| crystal | symmetry | case | expt. | functional | volume per atom [Å³ per atom] |
|---|---|---|---|---|---|
| BaAl2Si2 | Pnma | - | volume = 23.12 Å³/atom (10 K, diffraction) | r²SCAN+D3 | 23.1 |
| Ca3La4Rh3 | I-43d | - | - | r2SCAN | 28.5 |
| LuTaCS | R3m | - | - | PBE | 14.9 |
| URhPdGaGe | P4/nmm | - | - | r2SCAN | 18.2 |
| CePd2Al5 | Immm | - | - | r2SCAN | 18.3 |
| RbMn2CuP2 | P4/nmm | - | - | r²SCAN+rVV10 | 19.0 |
| Th(PO2Cl2)(PO4) | P2_1/c | - | - | r²SCAN+rVV10 | 16.5 |
| Cs2AgCuO2 | Amm2 | - | - | r2SCAN | 28.0 |
| ScMnCo2Ge2 | Pmn21 | - | - | r2SCAN | 14.5 |
| Bi2RhS4Cl | C2/m | - | - | r²SCAN+rVV10 | 22.1 |
| InRhO4H2 | R-3m | - | - | r2SCAN | 9.9 |
| K3AuO | Pm-3m | - | volume = 28.78 Å³/atom (diffraction) | PBE | 30.1 |
| Nb2CoB2H | P4/mbm | no spin | - | r2SCAN | 9.5 |
| Cr3Zr4S8 | P-3m1 | - | - | r2SCAN | 18.0 |
| scheelite-type PbWO4 | I41/a | - | volume = 14.91 Å³/atom (diffraction) | r2SCAN | 15.1 |
| anti-Th3P4-type Pr4As3 | - | - | - | r2SCAN | 26.9 |
| Fe(OH)Cl | P63mc | - | - | r²SCAN+rVV10 | 12.7 |
| K3GaO3 | C2/m | - | - | r²SCAN+rVV10 | 17.3 |
| Cs2MnBr6 | Fm-3m | - | - | PBE | 36.9 |
| Ag4VO4Cl | I-4 | - | - | r²SCAN+rVV10 | 16.0 |
| Na3PSe4 | P-43m | - | - | HSEsol | 44.3 |
| TiVF6 | P-1 | - | - | r²SCAN+U | 13.6 |
| SmYN2 | R-3m | - | - | r²SCAN+rVV10 | 15.4 |
| ScOF | Pbcm | - | ScOF (P21/c): volume = 11.46 Å³/atom (diffraction) | HSE06 | 11.5 |